Computed values

compound & space group & system & functional & result & measured \\
\hline
Co$_{2}$CeSi$_{2}$ & I4/mmm, tetragonal & - & r²SCAN & largest site-resolved magnetic moment 0.71 Bohr magnetons; μ$_{0M}$ 0.06 T; modulus of the electron spin polarization P(E$_{F}$) 15 % & - \\
CaI2O8 & P2 & - & HSE & theoretical lowest direct bandgap 3.39 eV & - \\
ordered Cs$_{0.5}$Na$_{2.5}$As & P3m1, trigonal & - & r2SCAN+rVV10 & mean atomic volume 30 Å^3/atom & - \\
Be$_{2}$C$_{3}$N$_{6}$H$_{3}$(NH$_{2}$) & P1, triclinic & - & GGA-PBE & mean atomic volume 17 Å^3/atom & - \\
ZrOTe & Cmcm, orthorhombic & - & r2SCAN+rVV10 & formation energy -2.4 eV atom⁻¹ & - \\
PdSe6Br2 & P-1 & - & HSE & theoretical band gap E$_{g}$ 1.5 eV & - \\
Li$_{3}$K$_{2}$AsTe & R$\bar{3}$m, rhombohedral & - & r²SCAN & mass per unit volume 2.17 g/cc; ΔE vs. competing phases 410 meV/atom; cohesive energy (E$_{coh}$) 2.24 eV atom⁻¹ & - \\
covellite copper(II) sulphide & P6$_{3}$/mmc, hexagonal & - & GGA-PBEsol & mean atomic volume 16 Å^3/atom & volume = 16.97 Å³/atom (diffraction) \\
La$_{2}$Li$_{9}$Ge$_{4}$ & C2/m, monoclinic & no spin & r2SCAN+rVV10 & mass per unit volume 3.64 g/cc; cohesive energy (E$_{coh}$) 3.02 eV atom⁻¹; DOS at E$_{F}$ 0.281 per eV per atom & - \\
LiLaAs & P63/mmc & - & r²SCAN & mass per unit volume 5.45 g/cc; cohesive energy (E$_{coh}$) 4.00 eV atom⁻¹; DOS at E$_{F}$ 0.35 per eV per atom & - \\
Pd$_{11}$Fe$_{4}$Ce & C2/m, monoclinic & - & GGA-PBE & mean atomic volume 15 Å^3/atom & - \\
HfOSe & P213 & - & HSE & theoretical band gap E$_{g}$ 3.4 eV & - \\
WIr2 & Cmcm & - & r²SCAN & net magnetic moment μ 0.0 Bohr magnetons per atom & - \\
BiSrKF$_{6}$ & Imm2, orthorhombic & - & HSE & net magnetic moment μ 0.0 Bohr magnetons per atom & - \\
MnSb$_{2}$Se$_{4}$ & P$\bar{3}$m1, trigonal & - & r2SCAN+rVV10 & net magnetic moment μ 0.0 Bohr magnetons per atom & - \\
ZrMgLi$_{2}$O$_{4}$ & I$\bar{4}$m2, tetragonal & - & r²SCAN & mass per unit volume 4.05 g/cc; ΔE vs. competing phases 15 meV/atom; cohesive energy (E$_{coh}$) 5.69 eV atom⁻¹ & - \\